Simulation summary

## Sn3PbO4 (Amm2, orthorhombic), free-standing 2D crystal, 1 layer thick
PBE+D3(BJ) results
average nearest-neighbour interatomic distance: 2.222 Å
thickness between the outermost atoms: 2.435 Å
a-axis length: 4.082 Å
unit-cell edge length b: 7.284 Å

## TiO2 (P6422), F substituting for O, 5.56% F
PBEsol+U results
calculated largest spacing between adjacent energy levels near the Fermi level: 3.385 eV
calculated energy gap between occupied and unoccupied states: 0.193 eV
experiment: undoped TiO2 (anatase, I41/amd): band gap = 3.2 eV (bulk)

## RuO2 (Pa-3)
DFT-PBEsol results
a-axis length: 4.817 Å
volumetric mass density: 7.909 g cm⁻³
average nearest-neighbour interatomic distance: 1.972 Å
shortest interatomic distance d_min: 1.972 Å
experiment: a = 4.859 Å (time-of-flight neutron powder diffraction); RuO2 (tetragonal, P42/mnm): density = 7.05 g/cm³ (298 K)

## NbTi2N3(110) surface (I4/mmm, tetragonal), 4.3 Å slab
DFT-PBEsol results
average DOS within approximately ±0.2 eV of the Fermi level: 0.643 states/eV per atom

## Sn4Ge3(110) surface (C2/m, monoclinic), 8.0 Å slab
DFT (LDA) results
workfunction: 4.3 eV

## MnCoAs (Pmm2), (100) surface, 8.8 Å film
DFT-PBEsol results
total magnetic moment per atom: 1.1 μB per atom

## GeSiCSn(11-20) surface (P3m1, trigonal), 3.7 Å slab
DFT-PBEsol results
average nearest-neighbour interatomic distance: 1.992 Å
vertical distance between the film's topmost and bottommost nuclei: 2.901 Å
shortest interatomic distance d_min: 1.772 Å

## zircon-type ScAsO4(110) surface, 7.2 Å slab
DFT-PBE results
CBM depth below vacuum: 4.7 eV

## MgCaF4(010) surface (Cmmm, orthorhombic), 10.7 Å slab
DFT-PBEsol results
IP: 8.0 eV

## IrTiO4(010) surface (Cmmm, orthorhombic), 6.5 Å slab
DFT-PBE results
surface formation energy: 0.8 J m⁻²

## Sn5Si3 (P-43m, cubic)
PBE0 results
calculated energy gap: 0.9 eV

## Pb5SSe2Te2 (Cm), Sb substituting for Te (site 1 of 2), 1 in 6
DFT-PBEsol results
a-axis length: 7.603 Å
unit-cell edge length b: 4.364 Å
c-axis lattice parameter: 17.95 Å
mean dopant–neighbour distance over the 6 closest atoms: 3.104 Å
ΔV_atom/V_atom: -0.767 %

## In2TeSe (R3m, rhombohedral), free-standing 2D crystal, thickness of 2 layers
PBEsol+D3 results
remark: doubtful
IP: 5.1 eV

## CrB-type CaSi
RPBE results
average DOS within approximately ±0.2 eV of the Fermi level: 0.444 states/eV per atom
average Fermi velocity: 3.756 10⁵ m/s

## NbTaV2S8 (Immm, orthorhombic)
DFT-PBE results
remark: doubtful: it includes the strain energy of another functional's geometry
ΔE_mix vs. Cmmm VNbS4 and Cmmm VTaS4: -0.834 meV per atom

## ZrHfN2(110) surface (P4/mmm, tetragonal), 11.4 Å slab
PET-OMAD-S (machine-learned potential) results
surface formation energy: 1.4 J m⁻²

## fcc Pt(110) surface, 4.2 Å slab
r2SCAN+rVV10 results
calculated energy gap: 0.0 eV
experiment: bulk Pt (Fm-3m): band gap = 0 eV (a metal, no gap)

## Cd2Li4SiGeO8 (Pm, monoclinic)
DFT (LDA) results
conduction-band effective mass: 0.37 m₀

## AlLi (R-3m, rhombohedral), ε_biaxial = +2%, strain plane (111)
DFT-PBEsol results
average DOS within approximately ±0.4 eV of the Fermi level: 0.170 states/eV per atom

## TiK2F6(10-10) surface (P-3m1, trigonal), 9.9 Å slab
DFT-r2SCAN results
IP: 7.8 eV

## PbSrPI (R3m, rhombohedral)
rev-vdW-DF2 results
V/N: 33 Å³ per atom

## Sn4KCsCl10 (I422, tetragonal)
DFT-PBE results
average ε∞: 3.745
n_avg (long-wavelength limit, mean over directions): 1.935
birefringence Δn (ne − no): -0.274

## VZrHfN3 (P3m1, trigonal)
PET-OMat-S (machine-learned potential) results
Hill shear modulus: 130.8 GPa
E_VRH: 330.4 GPa
elastic tensor component C11: 383.6 GPa
elastic tensor component C12: 139.2 GPa
elastic tensor component C13: 165.7 GPa
elastic tensor component C33: 384.0 GPa

## cubic InN(110) surface, 7.1 Å slab
RPBE results
IP: 5.1 eV